Simulation summary

Crystal  Space group  Case  Method  Remark  Result  lab value
Ba4SrTa4O15  P-3m1  -  hybrid DFT (HSE06)  -  V/N 14 Å3/atom  -
AsBaPRu<sub>2</sub>  I4mm  -  PBEsol+DMFT  -  largest paramagnetic-state d-shell local moment at long times 0.051 μB; instantaneous d-shell moment (maximum over sites) 1.450 μB  -
CaCu<sub>4</sub>Rh  F-43m  Ni atom occupying a Cu lattice site, 1-in-16 replacement  DFT (r2SCAN)  -  lattice parameter a 6.954 Å; doped-site bond distance d<sub>avg</sub>, averaged over the 6 nearest neighbours 2.446 Å; relative change in mean atomic volume -0.445 %  -
gersdorffite (AsNiS)  P2<sub>1</sub>3  neutral Ni vacancy, 24-atom supercell, referenced to the pure elements  DFT (r2SCAN)  -  E<sub>form</sub> 1.9 eV  -
PdPtSi<sub>2</sub>  Pmn2<sub>1</sub>  -  AM05  doubtful: it includes the strain energy of another functional's geometry  E<sub>mix</sub> (ref. PtSi and PdSi, both Pnma) -9.972 meV atom⁻¹  -
Mo<sub>3</sub>NZn<sub>2</sub>  P4<sub>1</sub>32  -  TM  doubtful: it includes the strain energy of another functional's geometry  formation energy per atom -0.2 eV per atom  -
chalcopyrite CdGeP<sub>2</sub>  -  F atom occupying a P lattice site, 1-in-16 replacement  vdW-DF  doubtful: it includes the strain energy of another functional's geometry  substitutional energy -1.7 eV  -
CrMo<sub>2</sub>W  P4mm  -  r²SCAN+rVV10  -  electronic density of states near the Fermi level (within about 0.2 eV) 0.515 states/eV per atom; mean carrier speed at the Fermi energy 4.213 10⁵ m/s  -
PSSb<sub>2</sub>Sc<sub>4</sub>  P2/m  neutral Sc vacancy (next to 2 P, 1 S and 3 Sb), 32-atom supercell, referenced to the pure elements  DFT (r2SCAN)  -  E<sub>form</sub> 3.4 eV  -
Hf<sub>3</sub>Se<sub>8</sub>Ta  P2/m  -  rev-vdW-DF2  -  formation energy per atom -1.3 eV per atom  -
Al<sub>6</sub>Co<sub>4</sub>NiPt  C2/m  -  r²SCAN+rVV10  -  net magnetic moment μ 0.2 μ_B/atom  -
GePd<sub>5</sub>PtSi<sub>2</sub>(010) slab  Amm2  5.6 Å thick film  HSE12s  doubtful: it includes the strain energy of another functional's geometry  γ<sub>surf</sub> 1.5 J m⁻²  -
Ba3In2Bi4  C2/m  (010) surface, 4.9 Å film  hybrid DFT (HSE06)  -  calculated direct gap E<sub>g</sub>,dir 0.414 eV  -
Ca<sub>2</sub>MgO<sub>3</sub>(001) slab  Immm  9.8 Å thick film  r²SCAN+D3(BJ)  -  CBM depth below vacuum 1.0 eV  -
Ag<sub>5</sub>Au<sub>3</sub>PdSn<sub>3</sub>  P3m1  neutral Ag vacancy (site 3 of 5), supercell size: 48 atoms  DFT (r2SCAN)  -  electronic density of states near the Fermi level (within about 0.4 eV) 0.333 states/eV per atom  -
CuO<sub>3</sub>Si  Pmma  -  LC-ωPBE  not the ground state; doubtful  calculated maximum gap around the Fermi energy 8.994 eV  CuO3Si (dehydrated dioptase, R-3): band gap = 3.52 eV (powder, 300 K, UV-VIS reflectance)
Ge<sub>2</sub>In<sub>3</sub>La<sub>3</sub>Ni(10-10) slab  P-62m  6.5 Å thick film  DFT (r2SCAN)  -  WF 3.1 eV  -
CoY<sub>2</sub>Zn(110) slab  Fm-3m  4.8 Å thick film  DFT (r2SCAN)  -  electronic density of states near the Fermi level (within about 0.2 eV) 0.911 states/eV per atom  -
In4GaAs2Sb3  Imm2  (100) surface, 6.7 Å film  hybrid DFT (HSE06)  -  ionization potential 5.0 eV  -
LaPd<sub>7</sub>  Fm-3m  -  DFT (r2SCAN)  -  lattice parameter a 8.098 Å  -
wurtzite-stannite Cu<sub>2</sub>MgS<sub>4</sub>Si  -  Sr atom occupying a Mg lattice site, 1-in-4 replacement  DD-PBE0  -  calculated maximum gap around the Fermi energy 2.947 eV; calculated gap between the highest occupied and lowest unoccupied levels 2.947 eV  undoped Cu2MgS4Si (orthorhombic, Pmn21): band gap = 3.2 eV
Ga<sub>2</sub>GeMg<sub>3</sub>O<sub>8</sub>  Cm  -  WC  -  calculated maximum gap around the Fermi energy 2.203 eV; calculated gap between the highest occupied and lowest unoccupied levels 2.203 eV  -
Mg2Zn2S3Se  R3m  In substituting for Zn (next to 4 S), 1 in 8  DFT (r2SCAN)  doubtful: the moment doesn't fit the electron count, so bands are partly filled on this k-mesh  calculated maximum gap around the Fermi energy 1.652 eV; calculated gap between the highest occupied and lowest unoccupied levels 0.000 eV  -
EuIrSn<sub>2</sub>  Cmcm  -  DFT (PBEsol)  -  lattice parameter a 4.351 Å; cell parameter along the b axis 10.97 Å; lattice parameter c 7.476 Å; ρ 10.83 g/cm³; avg. NN distance r<sub>NN</sub> 2.810 Å; shortest nearest-neighbor distance 2.727 Å  a = 4.348, b = 11.24, c = 7.512 Å (X-ray diffraction, on the paper's own axes)
NiO<sub>4</sub>Te(110) slab  Imma  8.5 Å thick film  HISS  not the ground state  ionization potential 7.4 eV  -
AuSb<sub>2</sub>Sn<sub>3</sub>  I4/mmm  -  DFT (PBEsol)  -  electronic density of states near the Fermi level (within about 0.4 eV) 0.459 states/eV per atom  -
BaPdSi<sub>3</sub>(100) slab  I4mm  6.6 Å thick film  HISS  -  electronic density of states near the Fermi level (within about 0.2 eV) 0.468 states/eV per atom  -
Al<sub>3</sub>Co<sub>3</sub>Si  R-3m  Bi atom occupying a Si lattice site, 1-in-4 replacement  DFT (r2SCAN)  doubtful  substitutional energy 2.9 eV  -
GdO<sub>4</sub>Sr<sub>2</sub>(100) slab  Pbam  6.1 Å thick film  DFT (PBEsol)  -  avg. NN distance r<sub>NN</sub> 2.259 Å; slab thickness between the outermost nuclei 5.070 Å; shortest nearest-neighbor distance 2.120 Å  -
Ni<sub>2</sub>O<sub>4</sub>Si spinel  -  H atom occupying an O lattice site, 3.12% H doping  DSH  -  calculated maximum gap around the Fermi energy 3.028 eV; calculated gap between the highest occupied and lowest unoccupied levels 3.028 eV; total magnetic moment per cell 31 μB; maximum local spin moment 1.832 μB  -
Ca<sub>3</sub>Pd<sub>2</sub>Sn<sub>3</sub>(010) slab  C2/m  11.5 Å thick film  DFT (r2SCAN)  -  calculated energy band gap 0.0 eV  -
C<sub>2</sub>LaRh  P4<sub>1</sub>  Ni atom occupying a Rh lattice site, 1-in-8 replacement  PET-OMat-S (machine-learned potential)  -  substitutional energy 0.1 eV  -